Computed values

| compound | space group | functional | result | lab value |
|---|---|---|---|---|
| Ba3MnSb2O9 | P-3m1 | HSE | max abs(m) in Mn atomic spheres 4.22 μ_B | Ba3MnSb2O9 (C2/c): ordered moment 4.08 μB (for Mn, 2.3 K, powder neutron diffraction) |
| ScRhIrGa | Pmmm, no. 47 | r²SCAN | dip position in the reflection spectrum 630 nm; reflectance at the dip 48 % | - |